Simulation summary

- Ba₃Te₂O₉ (P6₃/mmc, hexagonal): r²SCAN, of the electrons alone, at long wavelengths optical index n 1.891, birefringence 0.019
- Nd2TiO2Se3 (C2221): r²SCAN, of the electrons alone, at long wavelengths optical index n 2.830, birefringence 0.415
- inverse spinel Mg₂SnO₄ (Imma, orthorhombic): r²SCAN, of the electrons alone, at long wavelengths optical index n 1.801, birefringence 0.095
- LiScSe₂ (P3m1, trigonal): r²SCAN, of the electrons alone, at long wavelengths optical index n 2.484, birefringence 0.486
- CuAu-ordered CuInS₂ (P4̄m2, tetragonal): r²SCAN, of the electrons alone optical index n 3.010, birefringence 0.136; vs measured: CuInS2 (I-42d): size of the birefringence = 0.0082 (ne < no); CuInS2 (chalcopyrite, I-42d): refractive index = 2.6
- Na4Al3Ti3O12Cl (P-43n): r²SCAN, of the electrons alone, at long wavelengths optical index n 1.594, birefringence 0.000
- Cs2SbF7 (Fm-3m): r²SCAN, of the electrons alone, at long wavelengths optical index n 1.600, birefringence 0.000
- CsZnAlF₆ (Imma, orthorhombic): r²SCAN, of the electrons alone, at long wavelengths optical index n 1.470, birefringence 0.004
- wolframite-type MgMoO₄: r²SCAN, of the electrons alone, at long wavelengths optical index n 2.118, birefringence 0.260; vs measured: MgMoO4 (C2/m): refractive index = 1.82 (powder, at 589 nm, least principal value, grain immersion in white light)
- KBiNb₂O₇ (P1, triclinic): HSE06, of the electrons alone, at long wavelengths optical index n 1.996, birefringence 0.212
- BAsO₄ (P2/c, monoclinic): r²SCAN, of the electrons alone, at long wavelengths optical index n 1.739, birefringence 0.045; vs measured: BAsO4 (tetragonal, I-4): refractive index = 1.68 (at 589 nm)
- KBi₂VO₆ (R3, rhombohedral): r²SCAN, of the electrons alone, at long wavelengths optical index n 2.472, birefringence 0.535
- InF₃ (R3̄c, rhombohedral): r²SCAN, of the electrons alone, at long wavelengths optical index n 1.493, birefringence 0.016; vs measured: refractive index = 1.453 (at 589 nm, only one index listed)
- Ca2CdAs2 (Cmc21): r²SCAN, of the electrons alone, at long wavelengths optical index n 3.032, birefringence 0.087
- ZnTi₂SnO₆ (P3̄, trigonal): r²SCAN, of the electrons alone, at long wavelengths optical index n 2.280, birefringence 0.201
- chalcopyrite LiInTe2 (I-42d): r²SCAN, of the electrons alone, at long wavelengths optical index n 2.528, birefringence 0.089
- LiBF₄ (I4̄, tetragonal): r²SCAN, of the electrons alone, at long wavelengths optical index n 1.247, birefringence 0.002
- Mg₂VN₃ (Cc, monoclinic): r²SCAN, of the electrons alone, at long wavelengths optical index n 2.492, birefringence 0.270
- Be₂SiSe₄ (I4̄, tetragonal): r²SCAN, of the electrons alone optical index n 2.483, birefringence 0.018
- ZrNCl (P4/nmm): r²SCAN, of the electrons alone, at long wavelengths optical index n 2.351, birefringence 0.597
- PtN2 (Pa-3): r²SCAN, of the electrons alone optical index n 4.229, birefringence 0.000
- cubic BaCl2 (Fm-3m): r²SCAN, of the electrons alone, at long wavelengths optical index n 1.665, birefringence 0.000; vs measured: BaCl2 (monoclinic): refractive index = 1.736 (at 589 nm)
- CaZrF₆ (P2₁/m, monoclinic): r²SCAN, of the electrons alone, at long wavelengths optical index n 1.588, birefringence 0.051
- VB₂PO₈ (P4̄, tetragonal): r²SCAN, of the electrons alone, at long wavelengths optical index n 1.735, birefringence 0.010
- La₃AgGeSe₇ (P6₃, hexagonal): r²SCAN, of the electrons alone, at long wavelengths optical index n 2.807, birefringence 0.008
- Sb₂Se₂S (P2₁/m, monoclinic): r²SCAN, of the electrons alone, at long wavelengths optical index n 3.327, birefringence 0.894
- Th₂(CN₂)N₂ (Cmce, orthorhombic): PBEsol, of the electrons alone, at long wavelengths optical index n 2.598, birefringence 0.325
- NbVO5 (P4): r²SCAN, of the electrons alone, at long wavelengths optical index n 2.247, birefringence 0.345
- VFeP (F4̄3m, cubic): r²SCAN, of the electrons alone optical index n 4.888, birefringence 0.000
- Hg2WTe2O8 (P-1): r²SCAN, of the electrons alone, at long wavelengths optical index n 2.043, birefringence 0.425
- SrIF (Pnma, orthorhombic): r²SCAN, of the electrons alone, at long wavelengths optical index n 1.791, birefringence 0.026
- Na₃TlCl₄ (Pm3̄m, cubic): r²SCAN, of the electrons alone, at long wavelengths optical index n 1.742, birefringence 0.000